Simulation summary

CaTaRu2 (space group P4/mmm) | DFT-r2SCAN | shear modulus μ: 73.0 GPa | Young's modulus E: 186 GPa | lateral contraction ratio ν: 0.28 | calculated density: 10 g cm⁻³ | bulk modulus under hydrostatic loading: 134 GPa | Ranganathan–Ostoja-Starzewski anisotropy index: 0.33
NiSc2SnO6 (space group R3) | r2SCAN+U | shear modulus μ: 78.1 GPa | Young's modulus E: 205 GPa | lateral contraction ratio ν: 0.31 | calculated density: 5.27 g cm⁻³ | bulk modulus under hydrostatic loading: 182 GPa | Ranganathan–Ostoja-Starzewski anisotropy index: 0.06
VW$_{5}$Al$_{2}$ (space group P-4m2, tetragonal) | DFT-r2SCAN | shear modulus μ: 144 GPa | Young's modulus E: 364 GPa | lateral contraction ratio ν: 0.26 | calculated density: 14.1 g cm⁻³ | bulk modulus under hydrostatic loading: 253 GPa | Ranganathan–Ostoja-Starzewski anisotropy index: 0.23
BaPd$_{3}$Sn$_{2}$ (space group P6mm, hexagonal) | DFT-r2SCAN | shear modulus μ: 26.8 GPa | Young's modulus E: 72.9 GPa | lateral contraction ratio ν: 0.36 | calculated density: 8.51 g cm⁻³ | bulk modulus under hydrostatic loading: 82.3 GPa | Ranganathan–Ostoja-Starzewski anisotropy index: 0.34
Nb5VRh2 (space group P-4m2) | DFT-r2SCAN | shear modulus μ: 92.6 GPa | Young's modulus E: 242 GPa | lateral contraction ratio ν: 0.31 | calculated density: 9.08 g cm⁻³ | bulk modulus under hydrostatic loading: 209 GPa | Ranganathan–Ostoja-Starzewski anisotropy index: 0.58
rhombohedral Cr$_{2}$S$_{3}$ | DFT-r2SCAN | shear modulus μ: 55.6 GPa | Young's modulus E: 133 GPa | lateral contraction ratio ν: 0.20 | calculated density: 3.86 g cm⁻³ | bulk modulus under hydrostatic loading: 73.1 GPa | Ranganathan–Ostoja-Starzewski anisotropy index: 0.15; vs measured: density 3.77 g/cm³ (rhombohedral)
Cu$_{5}$Al$_{4}$ (space group I4/mmm, tetragonal) | DFT-r2SCAN | shear modulus μ: 51.0 GPa | Young's modulus E: 136 GPa | lateral contraction ratio ν: 0.33 | calculated density: 6.11 g cm⁻³ | bulk modulus under hydrostatic loading: 133 GPa | Ranganathan–Ostoja-Starzewski anisotropy index: 0.16
SrLaAl$_{3}$O$_{7}$ (space group Cmm2, orthorhombic) | DFT-r2SCAN | shear modulus μ: 58.8 GPa | Young's modulus E: 151 GPa | lateral contraction ratio ν: 0.29 | calculated density: 4.27 g cm⁻³ | bulk modulus under hydrostatic loading: 118 GPa | Ranganathan–Ostoja-Starzewski anisotropy index: 0.18
NpO$_{2}$Br$_{2}$ (space group I4/mmm, tetragonal) | r2SCAN+rVV10 | shear modulus μ: 25.7 GPa | Young's modulus E: 63.8 GPa | lateral contraction ratio ν: 0.24 | calculated density: 5.53 g cm⁻³ | bulk modulus under hydrostatic loading: 21.7 GPa | Ranganathan–Ostoja-Starzewski anisotropy index: 10
WN (space group Cm, monoclinic) | DFT-r2SCAN | shear modulus μ: 200 GPa | Young's modulus E: 507 GPa | lateral contraction ratio ν: 0.27 | calculated density: 15.1 g cm⁻³ | bulk modulus under hydrostatic loading: 360 GPa | Ranganathan–Ostoja-Starzewski anisotropy index: 0.13; vs measured: WN (P-6m2): bulk modulus 383 GPa; WN (phase not stated): Young's modulus 390 GPa (single crystal), density 15940 kg/m³
LuMoO$_{4}$ (space group C2/c, monoclinic) | r2SCAN+U | shear modulus μ: 79.7 GPa | Young's modulus E: 208 GPa | lateral contraction ratio ν: 0.30 | calculated density: 7.90 g cm⁻³ | bulk modulus under hydrostatic loading: 173 GPa | Ranganathan–Ostoja-Starzewski anisotropy index: 0.21
BaMnAsF (space group P4/nmm) | DFT-r2SCAN | shear modulus μ: 32.1 GPa | Young's modulus E: 80.3 GPa | lateral contraction ratio ν: 0.25 | calculated density: 5.44 g cm⁻³ | bulk modulus under hydrostatic loading: 53.2 GPa | Ranganathan–Ostoja-Starzewski anisotropy index: 0.35
YCrSnO$_{6}$ (space group Cc, monoclinic) | r2SCAN+U | shear modulus μ: 64.1 GPa | Young's modulus E: 168 GPa | lateral contraction ratio ν: 0.31 | calculated density: 5.34 g cm⁻³ | bulk modulus under hydrostatic loading: 143 GPa | Ranganathan–Ostoja-Starzewski anisotropy index: 0.74
Hf$_{3}$Ir$_{2}$CuAl$_{3}$ (space group P-62m, hexagonal) | DFT-r2SCAN | shear modulus μ: 81.5 GPa | Young's modulus E: 211 GPa | lateral contraction ratio ν: 0.29 | calculated density: 11.8 g cm⁻³ | bulk modulus under hydrostatic loading: 169 GPa | Ranganathan–Ostoja-Starzewski anisotropy index: 1.0
Zr5Bi3N (space group P63/mcm) | DFT-r2SCAN | shear modulus μ: 47.9 GPa | Young's modulus E: 125 GPa | lateral contraction ratio ν: 0.31 | calculated density: 9.66 g cm⁻³ | bulk modulus under hydrostatic loading: 109 GPa | Ranganathan–Ostoja-Starzewski anisotropy index: 0.10
LaFeC$_{2}$ (space group P4$_{1}$, tetragonal) | DFT-r2SCAN | shear modulus μ: 82.8 GPa | Young's modulus E: 207 GPa | lateral contraction ratio ν: 0.25 | calculated density: 6.50 g cm⁻³ | bulk modulus under hydrostatic loading: 136 GPa | Ranganathan–Ostoja-Starzewski anisotropy index: 0.13